Crystal & Symmetry & Case & Theory & Mean atomic volume [Å3/atom] & expt. \\
\hline
Mg4 Pd1 Rh1 & Cmmm, No. 65 & - & PET-OMat-S (machine-learned potential) & 17.7 & - \\
O4 Pb3 & Pbam, No. 55 & +1% [100] uniaxial strain & r²SCAN+rVV10 & 16.6 & unstrained O4 Pb3 (P42/mbc): volume 18.20 Å³/atom (293 K, diffraction) \\